Compound, Space group, System, expt., Method, Remark, Result
Ba2GaSnAs, P21/m, -, -, MACE-MPA-0 (machine-learned potential), -, volume 36.1 Å³/atom
tetragonal Ca2Ti2O5, #123, -, -, HSE06, -, bulk modulus 157 GPa
Co3Ir2Si5, C2/m, +1.6% uniaxial strain along [100], -, MS0, -, density of states within about 0.2 eV of the Fermi level 0.410 states/eV per atom
monoclinic Ba2YInAg2S2Se4, #12, under uniaxial strain of -0.75% in the [100] direction, -, PBEsol, -, theoretical band gap 0.55 eV
Ag3In2, Fddd, -, -, AM05, -, density of states within about 0.2 eV of the Fermi level 0.297 states/eV per atom
orthorhombic LaCe2In2, #44, under uniaxial strain of +1.6% in the [100] direction, -, PBEsol, -, net magnetic moment 0.28 μB/atom
orthorhombic Co3GeSi, #63, -, -, PBEsol, -, net magnetic moment 0.25 μB/atom
CBr4, I-42m, at 1 GPa, -, r2SCAN, -, theoretical band gap 2.87 eV
trigonal SnMoS2Se2, #164, -, -, r²SCAN+rVV10, -, density of states within about 0.2 eV of the Fermi level 0.220 states/eV per atom
triclinic BiAs7O12, #1, -, -, r²SCAN+D3(BJ), -, volume 15.3 Å³/atom
orthorhombic CaYCu2Ga, #44, -, -, r2SCAN, -, volume 19.8 Å³/atom
rock-salt InN, #225, pressurized to 1 GPa, "InN (P63mc) at ambient pressure: Debye temperature = 660 K (calorimetric, fit over narrow temperature range, heat capacity Debye fit)", vdW-DF-C09, -, Poisson's ratio (Hill average) 0.242; longitudinal speed of sound in a polycrystal 6.153 km/s; transverse speed of sound in a polycrystal 3.588 km/s; elastic Debye temperature 506.7 K
orthorhombic K2PdS2, #36, -, -, r2SCAN, -, onset of strong absorption (10 per μm) 2.376 eV; reflectance at 589 nm 24.50 %; refractive index at 589 nm 2.938; extinction coefficient at 589 nm 0.240; refractive index at 193 nm 1.577; extinction coefficient at 193 nm 1.010
trigonal HfTiSe2Te2, #156, pressurized to 1.5 GPa, -, r²SCAN+rVV10, -, lattice constant a 3.737 Å; lattice constant c 12.62 Å; density 6.960 g/cm³; mean distance to the nearest neighbour 2.670 Å
rhombohedral Ti3Mo2C2N3, #160, -, -, rSCAN, -, density of states within about 0.2 eV of the Fermi level 0.429 states/eV per atom
tetragonal MnCo2Ni, #119, -, -, SevenNet-l3i5 (machine-learned potential), -, lowest optical phonon at the zone centre (negative if imaginary) 171.0 cm⁻¹
orthorhombic WMn2InB4, #47, -, -, PBEsol, -, formation energy -0.26 eV/atom
trigonal HfTiAsSb, #156, "P3m1 chemical order, 25% hetero-pairs", -, r²SCAN+rVV10, doubtful: it includes the strain energy of another functional's geometry, energy relative to the P63mc order -64.41 meV/atom
RhCo2Ir2Al5, P4/mmm, -, -, r²SCAN+SOC, -, "density of states within about 0.2 eV of the Fermi level 0.179 states/eV per atom; largest spin moment on one atom 0.606 μB; largest orbital moment on one atom, in size 0.019 μB"
tetragonal CaSi2, #141, -, CaSi2 (P-3m1): volume = 22.25 Å³/atom (diffraction), PBEsol, -, volume 20.0 Å³/atom
rhombohedral Cs2Rb2KCuSb2, #166, -, -, MACE-MPA-0 (machine-learned potential), without LO-TO splitting, highest zone-center phonon frequency 212 cm-1
tetragonal NaCuHgSiS4, #82, -, -, LDA, -, volume 20.5 Å³/atom
Li2HgGeS2Se2, Fmm2, -, -, LDA, -, volume 21.7 Å³/atom
tetragonal Rb2CdPbTe4, #132, -, -, sX-LDA, -, theoretical band gap 0.00 eV
monoclinic Y3Cu2Pd2Ga4, #8, ε_biax = +1.5% in the (001) plane, -, PBEsol, -, volume 18.2 Å³/atom
orthorhombic Cu3AuMg6, #38, -, -, r2SCAN, -, formation energy -0.18 eV/atom
ZnCl2, -, "sheet, biaxial strain ε∥ = +1.5%", -, PBEsol, -, lowest optical phonon at the zone centre (negative if imaginary) 123.8 cm⁻¹
MgPb3Se2Te2, R3m, -2% biaxial strain in the (10-10) plane, -, HSE06, -, lattice constant c 42.39 Å; density 7.571 g/cm³; mean distance to the nearest neighbour 2.990 Å; shortest distance from Pb to its first shell of neighbours 3.019 Å; longest distance from Pb to its first shell of neighbours 3.219 Å; strain normal to the (10-10) plane 1.944 %
Ba2CaTaO6, C2/m, +1% biaxial strain in the (001) plane, -, r2SCAN, -, longest distance from Ta to its first shell of neighbours 1.993 Å; strain normal to the (001) plane -0.908 %
orthorhombic Pt3Ag5, #65, -, -, EAM (force field), without LO-TO splitting, highest zone-center phonon frequency 200 cm-1
monoclinic TaMnSe5, #11, "uniaxial strain ∥ [010]: +1.5%, transverse dimensions constant", -, HSE12s, not the ground state, net magnetic moment 0.55 μB/atom
V5W2, R-3m, -, -, PBEsol, -, elastic constant C33 304.1 GPa; elastic constant C44 65.63 GPa; Poisson's ratio (Hill average) 0.385; longitudinal speed of sound in a polycrystal 5.330 km/s; transverse speed of sound in a polycrystal 2.305 km/s; elastic Debye temperature 324.0 K